formula, space group, case, functional, remark, electron affinity [eV], expt.
monoclinic yttrium oxide (YO2), No. 12, "(010) surface, 3.7 Å slab", PBEsol, -, 1.7, -
orthorhombic zinc telluride (ZnTe), No. 59, "(100) surface, 8.6 Å slab", PBEsol, -, 3.6, ZnTe (F-43m): electron affinity = 3.5 eV (300 K)
orthorhombic lanthanum chromium selenide (LaCrSe3), No. 62, "(010) surface, 7.9 Å slab", HSE06, -, 4.3, -
MnMoO6Te, -, "neutral Mo vacancy (V_Mo) in a sheet, 36-atom host supercell", PBEsol, doubtful, 5.0, -
rhombohedral ordered In0.2Al0.8P0.6Sb0.4 (11-20), No. 160, 6.2 Å slab, sX-LDA, -, 5.0, -
rhombohedral Al2B2P3Sb (11-20), No. 160, 9.1 Å slab, LDA, -, 4.7, -
tetragonal Al2GeTe (110), No. 122, 6.3 Å slab, r2SCAN, -, 4.9, -
cubic francium potassium aluminum chloride (Fr2KAlCl6), No. 225, "(110) surface, 7.5 Å slab", PBEsol, -, 2.1, -
tetragonal ordered Cd0.2Zn0.8O (100), No. 82, 11.0 Å slab, r²SCAN+D4, -, 5.0, -
orthorhombic yttrium nickel oxide (YNiO3), No. 62, "(001) surface, 7.7 Å slab", HSE06, -, 5.7, -
orthorhombic CsNO3Os (010), No. 62, 7.3 Å slab, HSE06, -, 3.4, -
orthorhombic strontium platinum hydride (SrPtH4), No. 71, "(001) surface, 3.5 Å slab", WC, -, 4.1, -
tetragonal magnesium cadmium nitride (Mg2CdN2), No. 139, "(110) surface, 6.6 Å slab", HSE06, -, 3.3, -
orthorhombic magnesium cadmium zinc telluride (MgCdZnTe3), No. 44, "(010) surface, 4.5 Å slab", HISS, -, 3.0, -
Hf2SSe3, P2/m, "sheet, 1 layer", r2SCAN, -, 5.0, -
rock-salt HNa (001), -, 7.2 Å slab, LDA, -, 1.2, -
ZrP2O7, Pnnm, "(001) surface, 10.9 Å film", r²SCAN+rVV10, -, 5.2, -
orthorhombic ordered In0.8Ga0.2P0.8As0.2 (100), No. 44, 6.2 Å slab, HSE06, -, 4.5, -
monoclinic ordered Cd0.8Hg0.2S0.6Te0.4 (010), No. 8, 6.5 Å slab, BLYP, -, 3.4, -
orthorhombic barium tin sulfide (BaSnS3), No. 62, "(010) surface, 5.9 Å slab", r2SCAN, -, 3.6, -
orthorhombic scandium gallium aluminum nitride (Sc2Ga3AlN6), No. 65, "(010) surface, 19.2 Å slab", sX-LDA, -, 3.2, -
SrAuBi, F-43m, "(110) surface, 12.5 Å film", r2SCAN, -, 3.4, -
rhombohedral ordered Ba0.5Sr0.5Se0.5Te0.5 (11-20), No. 160, 7.0 Å slab, PBEsol+D3(BJ), -, 2.7, -
rhombohedral ordered Cd0.75Zn0.25S (11-20), No. 160, 10.1 Å slab, HISS, -, 3.8, -
monoclinic I4MoOTl, No. 5, "two-dimensional structure, 1L", r2SCAN, not the ground state, 5.1, -
HgAlSCl, P3m1, "(11-20) surface, 3.6 Å film", PBEsol, -, 3.0, -
monoclinic calcium manganese fluoride (CaMnF6), No. 12, "(010) surface, 14.3 Å slab", r²SCAN+rVV10, -, 6.0, -
BaV2O6, C2/m, "(010) surface, 5.6 Å film", HSE06, -, 3.5, -
Al2S3, C2/m, "(100) surface, 14.9 Å film", PBEsol, -, 4.5, -
rhombohedral zinc oxide (ZnO), No. 160, "(11-20) surface, 4.8 Å slab", LDA, -, 4.0, ZnO (P63mc): electron affinity = 4.38 eV ((11-20) face)
trigonal calcium cadmium iodide (Ca2CdI6), No. 162, "two-dimensional structure, 4-layer", r²SCAN+D3(BJ), doubtful: the cell may not be fully relaxed, 3.8, -
trigonal Cd2S2TeZn (11-20), No. 156, 4.1 Å slab, PBEsol, -, 3.6, -